Simulation summary

Within DFT-r2SCAN, the (10-11) surface of Ba3PbO (P63/mmc) (remark: may be polar) is found to have a surface energy γ of 0.51 J/m².
inverse perovskite Sr3GeO (No. 62) was studied in DFT-r2SCAN, where its volume per atom equals 25.8 Å^3/atom. When Sr3GeO (Pnma) is measured, the volume is 25.73 Å³/atom (diffraction).
ordered ScGa0.5Al2.5 (No. 107) was studied in DFT-r2SCAN, where its density equals 3.53 g/cc, its energy relative to competing phases equals 48 meV atom⁻¹, its atomisation energy per atom equals 4.05 eV atom⁻¹ and its N(EF) equals 0.40 per eV per atom.
ScMn6Si6 (10-10) (No. 191) was studied in DFT-r2SCAN, where its surface energy γ equals 1.85 J/m².
Within DFT-r2SCAN, Tl2SiO3 (No. 36) is found to have a modulus of elasticity in shear of 15 GPa and an E of 36 GPa.
Li2Pt3 (No. 194) was studied in DFT-r2SCAN, where its modulus of elasticity in shear equals 59 GPa and its E equals 156 GPa.
Within r²SCAN+rVV10, IrAsTe (No. 198) is found to have a volume per atom of 19.7 Å^3/atom.
ordered In0.8Al0.2N (No. 36) was studied in r²SCAN+rVV10, where its net magnetic moment μ equals 0.00 μ_B/atom.
Within r²SCAN+U, Hg3NiO5 (No. 15) is found to have a volume per atom of 14.6 Å^3/atom.
Tl4CdTe3 (No. 140) was studied in r²SCANh, where its density equals 8.66 g/cc.
TiNi4H (No. 65) was studied in a learned potential, at 300 K with vibrations, on a structure that the potential relaxed and DFT didn't, where its MLIP atomic volume at 300 K with phonon contributions equals 9.92 Å^3/atom.
Within DFT-r2SCAN, Na4Ag2O (P4/nmm) is found to have a net magnetic moment μ of 0.00 μ_B/atom.
NF3·3HF (P1) was studied in r²SCAN+rVV10, where its theoretical electronic band gap equals 7.47 eV.
Within DFT-r2SCAN, ordered Hf0.5Zr0.5Al3 (No. 139) is found to have a modulus of elasticity in shear of 93 GPa and an E of 219 GPa.
Within DFT-r2SCAN, Ca4SnTe5 (P-3m1) is found to have a formation energy from the elements of -1.56 eV atom⁻¹.
CuAl2Si2As5 (No. 1) (temperature: 300) was studied in Boltzmann equation in the hybrid HSE06, where its average lattice thermal conductivity at 300 K (HSE06) equals 22.0 W m⁻¹ K⁻¹, its HSE06 Boltzmann-transport lattice thermal conductivity κl along the poorest-conducting direction at 300 K equals 21.32 W m⁻¹ K⁻¹, its κL,max/κL,min at 300 K (HSE06, BTE) equals 1.06, its HSE06-BTE average phonon linewidth normalized by frequency at 300 K equals 0.52 % and its relative weight of the Wigner coherence term in κ_lat at 300 K (BTE with the HSE06 hybrid functional) equals 0.39 %.
Within DFT-r2SCAN, MgAlSiP3 (312) (No. 8) is found to have a surface energy γ of 0.92 J/m².
ZrNb2C3 (No. 164) was studied in DFT-r2SCAN, where its relative spread of the superconducting gap over the Fermi surface (r2SCAN, with any SOC correction) equals 20 %, its intrinsic London penetration depth from r²SCAN, with any correction for spin-orbit coupling equals 48 nm, its clean-limit coherence length (r2SCAN, with any SOC correction) equals 66 nm, its λep⟨(ħω)²⟩ in r²SCAN, including any correction for spin–orbit coupling equals 1233 meV² and its r2SCAN logarithmically averaged phonon energy ħω_log, with the spin-orbit coupling correction if any equals 29.0 meV.
Within DFT-r2SCAN, BeBO3 (P21/c) is found to have a theoretical electronic band gap of 5.86 eV.
Within r²SCAN+DMFT at 600 K with a fixed double counting, paramagnetic, from the conductivity under 0.5 eV, B2 CoGa (No. 221) (double counting: fixed, kelvin: 600, wavelength: 555) is found to have a ħω_p (DMFT, σ(ω) integrated from 0 to 0.5 eV) of 4.04 eV.
Within DFT-r2SCAN, GaP (No. 186) is found to have a density of 4.13 g/cc, an energy relative to competing phases of -457 meV atom⁻¹ and an atomisation energy per atom of 3.64 eV atom⁻¹. Measurements on GaP (F-43m) find a cohesive energy of 711 kJ/mol. Measurements on GaP (zincblende, F-43m) find a density of 4.13 g/cm³ (300 K).
Within DFT-r2SCAN, Ba5Pd6 (No. 65) is found to have a net magnetic moment μ of 0.00 μ_B/atom.
Within r²SCAN+rVV10, CrVO2(OH)2 (No. 31) is found to have a modulus of elasticity in shear of 79 GPa and an E of 199 GPa.
Within DFT-r2SCAN, the (021) surface of YB2C4 (Cmmm) is found to have a surface energy γ of 1.70 J/m².